With r²SCAN, we obtain for ZnHfMoO6 in P-1 a ΔE_f of -2.57 eV/atom.
With r2SCAN+rVV10, we obtain for triclinic AuTaWTe5 in P1 a ΔE_f of -0.13 eV/atom.
With r²SCAN, we obtain for orthorhombic Sr2MnN3 in Cmcm a ΔE_f of -0.83 eV/atom.
Calculations on Sr4CaSi2 in Pmc21 with r²SCAN yield a ΔE_f of -0.41 eV/atom.
With r²SCAN, we obtain for PrCoH in I41/amd (no spin) a ΔE_f of -0.13 eV/atom.
Calculations on monoclinic Sc2Sn2O5 in Pc with r2SCAN+rVV10 yield a ΔE_f of -2.74 eV/atom.
With r2SCAN+U, we obtain for V3(PO4)2 in Cmce a ΔE_f of -2.44 eV/atom.
With r²SCAN, we obtain for β-hexaboron monoxide a ΔE_f of -0.75 eV/atom.
With r²SCAN, we obtain for orthorhombic TiCuSi in Pnma a ΔE_f of -0.57 eV/atom.
Calculations on orthorhombic MnGeS3 in C2221 with r²SCAN yield a ΔE_f of -0.68 eV/atom.
With r²SCAN, we obtain for tetragonal PtInSi in P4/nmm a ΔE_f of -0.53 eV/atom.
Experiment gives KNH2 (P21/m) a formation enthalpy of -129 kJ/mol (298 K). Calculations on monoclinic potassamide in P21/m with r²SCAN yield a ΔE_f of -0.42 eV/atom.
With r²SCAN, we obtain for monoclinic Au2HfO5 in P21/c a ΔE_f of -1.47 eV/atom.
With r²SCAN, we obtain for orthorhombic ZnIrMoS4 in Imm2 a ΔE_f of -0.68 eV/atom.
Calculations on monoclinic Bi2FePdO6 in Pc with r2SCAN+U+rVV10 yield a ΔE_f of -1.22 eV/atom.
Calculations on tetragonal TiV4W3 in P-4m2 with r²SCAN yield a ΔE_f of -0.02 eV/atom.
With r2SCANh, we obtain for rhombohedral LiRhS2 in R-3m a ΔE_f of -0.99 eV/atom.
With r²SCAN, we obtain for Ca4AuSb3 in I-42d a ΔE_f of -1.07 eV/atom.
Calculations on rhombohedral CuMgNiCoSe4 in R3m with r2SCAN+rVV10 yield a ΔE_f of -0.51 eV/atom.
Calculations on tetragonal AgAu2BiO in I4/mmm with r2SCAN+rVV10 yield a ΔE_f of -0.33 eV/atom.
Calculations on Ga2SiO3 in P1 with r²SCAN yield a ΔE_f of -2.03 eV/atom.
With r²SCAN, we obtain for orthorhombic La2FeSi4 in Amm2 a ΔE_f of -0.52 eV/atom.
Calculations on monoclinic SrAg3GaSe4 in C2/c with r²SCAN yield a ΔE_f of -0.77 eV/atom.
With r²SCAN, we obtain for orthorhombic SrTiInSi2 in Pnma a ΔE_f of -0.34 eV/atom.
Calculations on orthorhombic Cu2ZnO3 in F222 with r2SCAN+U yield a ΔE_f of -1.07 eV/atom.
With r²SCAN, we obtain for orthorhombic trizirconium tetranitride in Pnma a ΔE_f of -1.74 eV/atom.
Calculations on monoclinic rubidium ferrite in Cc with r2SCAN+U yield a ΔE_f of -1.78 eV/atom.
Calculations on triclinic HgAs2S4 in P1 with r²SCAN yield a ΔE_f of -0.16 eV/atom.
Calculations on monoclinic Fe2CuAuP2 in Cm with r2SCAN+rVV10 yield a ΔE_f of -0.21 eV/atom.
With r2SCAN+U, we obtain for NaV(SO4)F2 in P21/m a ΔE_f of -2.31 eV/atom.
With r2SCAN+rVV10, we obtain for triclinic V2SiSe5 in P-1 a ΔE_f of -0.71 eV/atom.
With r²SCAN, we obtain for rhombohedral LiBe2AlO4 in R-3m a ΔE_f of -2.94 eV/atom.